r2SCAN gives AgRhS2 [R3m] a K/μ of 3.46, a longitudinal elastic wave velocity (vl) of 4.64 km/s, a sound velocity vT (shear mode) of 2.12 km/s, an average sound velocity of 2.39 km/s, a TD of 271 K and a κ_min of 0.72 W/mK.
r2SCAN predicts that AgAuSe2 [C2/m] has a K/μ of 3.00, a longitudinal elastic wave velocity (vl) of 2.44 km/s, a sound velocity vT (shear mode) of 1.17 km/s, an average sound velocity of 1.32 km/s, a TD of 138 K and a κ_min of 0.33 W/mK.
r2SCAN predicts that Ti4Rh7Ge6 [Im-3m] (remark: metallic, and in good metals electrons carry most of the heat) has a K/μ of 2.18, a longitudinal elastic wave velocity (vl) of 5.94 km/s, a sound velocity vT (shear mode) of 3.17 km/s, an average sound velocity of 3.54 km/s, a TD of 428 K and a κ_min of 1.1 W/mK.
r2SCAN predicts that T′-La2CuO4 [I4/mmm] has a K/μ of 2.14, a longitudinal elastic wave velocity (vl) of 5.81 km/s, a sound velocity vT (shear mode) of 3.11 km/s, an average sound velocity of 3.48 km/s, a TD of 426 K and a κ_min of 1.1 W/mK. Experimentally, La2CuO4 (Cmce) has a transverse speed of sound of 2.84 km/s (ceramic) and a Debye temperature of 385 K (calorimetric, quoted from Junod's 1989 specific-heat review). Experimentally, La2CuO4 (orthorhombic, Cmce) has a longitudinal speed of sound of 5.05 km/s (single crystal, average derived from single-crystal elastic constants, resonant ultrasound).
r²SCAN+rVV10 predicts that C13H9BrN2 [P-1] has a K/μ of 2.15, a longitudinal elastic wave velocity (vl) of 3.54 km/s, a sound velocity vT (shear mode) of 1.90 km/s, an average sound velocity of 2.12 km/s, a TD of 285 K and a κ_min of 0.83 W/mK.
r²SCAN+rVV10 gives SrCaBi3 [Pnna] (remark: metallic, and in good metals electrons carry most of the heat) a K/μ of 2.00, a longitudinal elastic wave velocity (vl) of 3.00 km/s, a sound velocity vT (shear mode) of 1.65 km/s, an average sound velocity of 1.84 km/s, a TD of 170 K and a κ_min of 0.34 W/mK.
r2SCAN gives Mg4MnPd5 [P4/mmm] (remark: metallic, and in good metals electrons carry most of the heat) a K/μ of 2.18, a longitudinal elastic wave velocity (vl) of 4.92 km/s, a sound velocity vT (shear mode) of 2.63 km/s, an average sound velocity of 2.93 km/s, a TD of 350 K and a κ_min of 0.91 W/mK.
r²SCAN+rVV10 predicts that Mo2Sb2O11 [R-3m] has a K/μ of 1.78, a longitudinal elastic wave velocity (vl) of 4.62 km/s, a sound velocity vT (shear mode) of 2.62 km/s, an average sound velocity of 2.91 km/s, a TD of 352 K and a κ_min of 0.90 W/mK.
r2SCAN predicts that Ba2RhPtGa [P4/nmm] (remark: metallic, and in good metals electrons carry most of the heat) has a K/μ of 2.29, a longitudinal elastic wave velocity (vl) of 3.01 km/s, a sound velocity vT (shear mode) of 1.58 km/s, an average sound velocity of 1.77 km/s, a TD of 170 K and a κ_min of 0.36 W/mK.
r2SCAN predicts that La4Si2O7Se3 [I41/amd] has a K/μ of 2.24, a longitudinal elastic wave velocity (vl) of 5.42 km/s, a sound velocity vT (shear mode) of 2.87 km/s, an average sound velocity of 3.21 km/s, a TD of 368 K and a κ_min of 0.92 W/mK.
r2SCAN gives Cu4CrSe4 [I-42m] (remark: metallic, and in good metals electrons carry most of the heat) a K/μ of 2.55, a longitudinal elastic wave velocity (vl) of 4.16 km/s, a sound velocity vT (shear mode) of 2.11 km/s, an average sound velocity of 2.37 km/s, a TD of 262 K and a κ_min of 0.65 W/mK.
r2SCAN gives FePt3 [Pmmn] (remark: metallic, and in good metals electrons carry most of the heat) a K/μ of 3.62, a longitudinal elastic wave velocity (vl) of 4.29 km/s, a sound velocity vT (shear mode) of 1.93 km/s, an average sound velocity of 2.17 km/s, a TD of 264 K and a κ_min of 0.75 W/mK.
r2SCAN gives InGaF4 [C2/c] a K/μ of 1.83, a longitudinal elastic wave velocity (vl) of 3.72 km/s, a sound velocity vT (shear mode) of 2.09 km/s, an average sound velocity of 2.33 km/s, a TD of 286 K and a κ_min of 0.75 W/mK.
r2SCAN predicts that tetragonal Al2S3 has a K/μ of 1.75, a longitudinal elastic wave velocity (vl) of 7.18 km/s, a sound velocity vT (shear mode) of 4.09 km/s, an average sound velocity of 4.55 km/s, a TD of 511 K and a κ_min of 1.2 W/mK.
r2SCAN predicts that MgZnW2N4 [P-3m1] has a K/μ of 1.84, a longitudinal elastic wave velocity (vl) of 6.70 km/s, a sound velocity vT (shear mode) of 3.76 km/s, an average sound velocity of 4.19 km/s, a TD of 584 K and a κ_min of 1.7 W/mK.
r²SCAN+rVV10 gives BaMgSbF [P4/nmm] a K/μ of 1.65, a longitudinal elastic wave velocity (vl) of 4.04 km/s, a sound velocity vT (shear mode) of 2.34 km/s, an average sound velocity of 2.60 km/s, a TD of 262 K and a κ_min of 0.56 W/mK.
r2SCAN predicts that Sr2Zn6Ge3 [P-62m] (remark: metallic, and in good metals electrons carry most of the heat) has a K/μ of 1.43, a longitudinal elastic wave velocity (vl) of 4.52 km/s, a sound velocity vT (shear mode) of 2.72 km/s, an average sound velocity of 3.01 km/s, a TD of 331 K and a κ_min of 0.76 W/mK.
r2SCAN predicts that Nb4MoRh5 [Pmmm] (remark: metallic, and in good metals electrons carry most of the heat) has a K/μ of 2.75, a longitudinal elastic wave velocity (vl) of 5.86 km/s, a sound velocity vT (shear mode) of 2.90 km/s, an average sound velocity of 3.26 km/s, a TD of 390 K and a κ_min of 1.0 W/mK.
r2SCAN predicts that La3Ir2Pt2Si4 [Immm] (remark: metallic, and in good metals electrons carry most of the heat) has a K/μ of 2.31, a longitudinal elastic wave velocity (vl) of 4.72 km/s, a sound velocity vT (shear mode) of 2.47 km/s, an average sound velocity of 2.76 km/s, a TD of 304 K and a κ_min of 0.73 W/mK.
r²SCAN+U predicts that 1T-Li2MnO2 has a K/μ of 1.79, a longitudinal elastic wave velocity (vl) of 7.42 km/s, a sound velocity vT (shear mode) of 4.20 km/s, an average sound velocity of 4.67 km/s, a TD of 664 K and a κ_min of 2.0 W/mK.
r2SCAN predicts that Cs2Pb(NO3)2Cl2 [I41/amd] has a K/μ of 2.40, a longitudinal elastic wave velocity (vl) of 2.97 km/s, a sound velocity vT (shear mode) of 1.54 km/s, an average sound velocity of 1.72 km/s, a TD of 187 K and a κ_min of 0.45 W/mK.
r2SCAN gives Sc12Cu5In [Immm] (remark: metallic, and in good metals electrons carry most of the heat) a K/μ of 2.01, a longitudinal elastic wave velocity (vl) of 5.34 km/s, a sound velocity vT (shear mode) of 2.92 km/s, an average sound velocity of 3.26 km/s, a TD of 354 K and a κ_min of 0.83 W/mK.
r2SCAN predicts that Y2ScMgC [P4/mmm] (remark: metallic, and in good metals electrons carry most of the heat) has a K/μ of 1.45, a longitudinal elastic wave velocity (vl) of 6.17 km/s, a sound velocity vT (shear mode) of 3.70 km/s, an average sound velocity of 4.09 km/s, a TD of 428 K and a κ_min of 0.93 W/mK.
r2SCAN predicts that CaZr2Ir2 [I4/mmm] (remark: metallic, and in good metals electrons carry most of the heat) has a K/μ of 3.73, a longitudinal elastic wave velocity (vl) of 4.34 km/s, a sound velocity vT (shear mode) of 1.93 km/s, an average sound velocity of 2.18 km/s, a TD of 230 K and a κ_min of 0.57 W/mK.